Experimentally, Zn0.6Mg0.4O (alloy, wurtzite, P63mc) has an optical gap of 4.35 eV (film, 298 K, approximate, excitonic absorption edge, barrier layers, optical transmittance). DD-r²SCANH gives tetragonal Zn₃Mg₂O₅ [I4̄m2, #119] ((001) in-plane biaxial strain of -3%) a calculated min. direct gap of 4.092 eV.
HSE06 gives low-pressure magnesium boron nitride (4 GPa) a ΔV/V_0 of -3.378 %.
WC predicts that tetragonal ZnCu₂GeTe₄ [I4̄2m, #121] has an atomic volume of 27 Å^3/atom.
When unstrained ZnAl2O4 (Fd-3m) is measured, the highest zone-centre phonon is 758 cm⁻¹ (single crystal, Raman). HSE06 predicts that gahnite (zinc aluminate) (-2.25% strain applied along the [110] axis) (remark: without LO-TO splitting) has a top zone-centre optical mode of 794 cm⁻¹.